Simulation summary

[r2SCAN meta-GGA] Bi1 In1 O3 (space group C2/c), (111) face, top layer half a layer of O, then Bi, from the bulk band edges: ionisation energy = 5.98 eV
[HSE06 hybrid DFT] N6 Zn1 (space group C2), (100) face, top layer N, then N, N and Zn, from the bulk band edges: ionisation energy = 8.82 eV
[HSE06 hybrid DFT] O3 Rh1 Sc1 (space group P2_1/c), (010) face, top layer half a layer of O, then Sc2O2, from the bulk band edges: ionisation energy = 6.27 eV
[HSE06 hybrid DFT] orthorhombic perovskite NaUO3, (100) face, top layer 2 O, then NaO, from the bulk band edges: ionisation energy = 5.86 eV
[HSE06 hybrid DFT] C4H12N2O10P2V2 (space group P21/c), (011) surface, ending in O over H, from the bulk band edges: ionisation energy = 6.81 eV
[r2SCAN+rVV10] Cu1 Ga1 Se1 Te1 (space group Cc), (110) face, top layer Cu, then Te, from the bulk band edges: ionisation energy = 4.74 eV
[r2SCAN+rVV10] As1 Cd1 In1 S1 (space group R3m), (11-20) face, top layer As1 Cd1 In1 S1, then As1 Cd1 In1 S1, from the bulk band edges: ionisation energy = 5.29 eV
[r2SCAN meta-GGA] BaCuSeF (space group P4/nmm), (100) surface, ending in BaCuSeF over BaCuSeF, from the bulk band edges: ionisation energy = 3.19 eV [experiment: BaCuSeF (P4/nmm): ionisation energy 5.17 eV (film, XPS/UPS)]
[r2SCAN meta-GGA] Ba3 In2 O6 (space group I4/mmm), (101) face, top layer InO, then O, from the bulk band edges: ionisation energy = 4.44 eV
[r2SCAN meta-GGA] monoclinic AgO, (10-1) face, top layer O, then 2 Ag, from the bulk band edges: ionisation energy = 5.69 eV
[r2SCAN meta-GGA] Ge1 Na1 O4 Y1 (space group Pnma), (110) face, top layer 2 O, then GeO2, from the bulk band edges: ionisation energy = 6.84 eV
[r2SCAN meta-GGA] IrAs3 (space group Im-3), (310) surface, ending in As over 2 Ir, from the bulk band edges: ionisation energy = 4.38 eV
[r2SCAN+rVV10] Cu3 Nb1 Se1 Te3 (space group R3m), (10-11) face, top layer half a layer of Cu, then 2 Te, from the bulk band edges: ionisation energy = 4.35 eV
[r2SCAN meta-GGA] Ag1 Al1 Hg2 S4 (space group I-42m), (001) face, top layer half a layer of Hg, then 2 S, from the bulk band edges: ionisation energy = 5.72 eV
[HSE06 hybrid DFT] CuAu-ordered Ga2AsP, (001) face, top layer half a layer of Ga, then As, from the bulk band edges: ionisation energy = 5.00 eV
[HSE06 hybrid DFT] Ca1 Ni2 O5 (space group Pmmn), (001) face, top layer 2 O, then Ca and O, from the bulk band edges: ionisation energy = 7.69 eV
[r2SCAN meta-GGA] Ag3 F6 Mg1 (space group P2_1/c), (001) face, top layer 2 F, then AgMg, from the bulk band edges: ionisation energy = 6.43 eV
[r2SCAN meta-GGA] Mg1 O6 Ru2 (space group P4_2/mnm), (110) face, top layer 2 O, then O, from the bulk band edges: ionisation energy = 6.63 eV
[HSE06 hybrid DFT] EuCl2 (space group Pnma), (100) surface, ending in Cl over Cl, from the bulk band edges: ionisation energy = 6.46 eV
[HSE06 hybrid DFT] RbCdBr3 (space group Pnma), (100) surface, ending in Br over Rb, from the bulk band edges: ionisation energy = 7.36 eV
[r2SCAN meta-GGA] Gd2NCl3 (space group Pbcn), (110) surface, ending in half a plane of Cl over Cl, pattern: 1 of 2 that end so, from the bulk band edges: ionisation energy = 6.44 eV
[HSE06 hybrid DFT] Ga2 Si1 Te1 (space group I-42d), (001) face, top layer half a layer of Ga, then SiTe, from the bulk band edges: ionisation energy = 4.87 eV
[HSE06 hybrid DFT] Ca3ZnO4 (space group P4/mmm), (210) surface, ending in Ca2O2 over CaZnO2, from the bulk band edges: ionisation energy = 4.17 eV
[r2SCAN+rVV10] Ba2 P1 Sb1 Zn1 (space group P2_1/m), (10-1) face, top layer Sb, then Ba, from the bulk band edges: ionisation energy = 3.18 eV